Simulation summary

Task: estimate the r²SCAN result for CsRbLi₂Zn₂O₄ (space group C222, no. 21) (-2% uniaxial strain along [001]) (remark: without LO-TO splitting).
Answer: highest-frequency Γ mode without LO–TO splitting 572 cm^-1

Q: What does r2SCAN+D3(BJ)-ATM give for MgHfF₆ (space group C2/m, no. 12) (remark: without LO-TO splitting)?
A: The highest-frequency Γ mode without LO–TO splitting is 662 cm^-1.

Q: What does GGA-PBEsol give for Cd₃ZnSTe₃ (space group R3m, no. 160) (remark: without LO-TO splitting)?
A: The highest-frequency Γ mode without LO–TO splitting is 268 cm^-1.

Task: estimate the GGA-PBEsol result for In₄GeSb₂Se (space group I-42m, no. 121) (remark: without LO-TO splitting).
Answer: highest-frequency Γ mode without LO–TO splitting 217 cm^-1

Task: estimate the GGA-PBEsol result for LiBeAs (space group P-6m2, no. 187) (remark: without LO-TO splitting).
Answer: highest-frequency Γ mode without LO–TO splitting 539 cm^-1

Task: estimate the r²SCAN result for In₂Al₂PSb₃ (space group R3m, no. 160) (on the lattice of In2Ga2PSb3) (remark: without LO-TO splitting).
Answer: highest-frequency Γ mode without LO–TO splitting 420 cm^-1

Q: What does rVV10 give for TaMoS₃Te (space group P3m1, no. 156) (-2% biaxial strain in the (0001) plane) (remark: without LO-TO splitting)?
A: The highest-frequency Γ mode without LO–TO splitting is 426 cm^-1.

Q: What does PET-OMAD-S (machine-learned potential) give for Nb₄N₃ (space group Cmmm, no. 65) (remark: without LO-TO splitting)?
A: The highest-frequency Γ mode without LO–TO splitting is 632 cm^-1.

Q: What does GGA-PBEsol give for CuAgB2S2Se2 (space group C2) (+0.8% biaxial strain in the (010) plane) (remark: without LO-TO splitting)?
A: The highest-frequency Γ mode without LO–TO splitting is 642 cm^-1.

Q: What does GGA-PBEsol give for In₃Ga₃AlAs₇ (space group R3m, no. 160) (remark: without LO-TO splitting)?
A: The highest-frequency Γ mode without LO–TO splitting is 357 cm^-1.

Task: estimate the GGA-PBEsol result for In₅P₂Sb₃ (space group Imm2, no. 44) (remark: without LO-TO splitting).
Answer: highest-frequency Γ mode without LO–TO splitting 312 cm^-1

Q: What does r²SCAN give for BaNiRhP2 (space group I-4m2) (remark: without LO-TO splitting)?
A: The highest-frequency Γ mode without LO–TO splitting is 364 cm^-1.

Task: estimate the PET-OMAD-S (machine-learned potential) result for MgZn₃Se₃Te (space group P3m1, no. 156) (+1% biaxial strain in the (11-20) plane) (remark: without LO-TO splitting).
Answer: highest-frequency Γ mode without LO–TO splitting 293 cm^-1

Q: What does BEEF-vdW give for Ti₂Co (space group I4/mcm, no. 140) (remark: without LO-TO splitting)?
A: The highest-frequency Γ mode without LO–TO splitting is 285 cm^-1.

Task: estimate the MACE-MPA-0 (machine-learned potential) result for CdCo₂P₂ (space group I4/mmm, no. 139) (remark: without LO-TO splitting).
Answer: highest-frequency Γ mode without LO–TO splitting 397 cm^-1

Q: What does HSE12 give for Ge₄Si₃C (space group P3m1, no. 156) (remark: without LO-TO splitting)?
A: The highest-frequency Γ mode without LO–TO splitting is 655 cm^-1.

Task: estimate the r²SCAN result for baddeleyite (ZrO₂) (-1.2% uniaxial strain along [010]) (remark: without LO-TO splitting).
Answer: highest-frequency Γ mode without LO–TO splitting 756 cm^-1
As measured, unstrained ZrO2 (monoclinic, P21/c) has a highest zone-centre phonon of 753 cm⁻¹ (powder, Raman spectroscopy).

Q: What does GFN1-xTB (tight binding) give for Mo3S3Se2Te (space group P3m1) (+0.8% uniaxial strain along [1-100]) (remark: doubtful: it relaxed to a cell whose proportions differ from the given one's by over 8%; without LO-TO splitting)?
A: The highest-frequency Γ mode without LO–TO splitting is 380 cm^-1.

Q: What does SevenNet-0 (machine-learned potential) give for CuCd (space group Pnma) (remark: without LO-TO splitting)?
A: The highest-frequency Γ mode without LO–TO splitting is 187 cm^-1.

Task: estimate the PET-OMat-S (machine-learned potential) result for In4GaAsSb4 (space group R3m) (at 1.5 GPa) (remark: without LO-TO splitting).
Answer: highest-frequency Γ mode without LO–TO splitting 205 cm^-1

Task: estimate the SevenNet-l3i5 (machine-learned potential) result for PdSnTe (space group F-43m, no. 216) (remark: without LO-TO splitting).
Answer: highest-frequency Γ mode without LO–TO splitting 94 cm^-1

Task: estimate the r2SCAN+rVV10 result for Hf2Pt2Se7Te (space group P3m1) (at 8 GPa) (remark: without LO-TO splitting).
Answer: highest-frequency Γ mode without LO–TO splitting 244 cm^-1

Task: estimate the GGA-PBEsol result for KNaMg₂Sn₄O₁₀F₂ (space group C2/m, no. 12) (remark: without LO-TO splitting).
Answer: highest-frequency Γ mode without LO–TO splitting 746 cm^-1

Task: estimate the rVV10 result for Sr2TeI2 (space group P-3m1) (+1% biaxial strain in the (0001) plane) (remark: without LO-TO splitting).
Answer: highest-frequency Γ mode without LO–TO splitting 145 cm^-1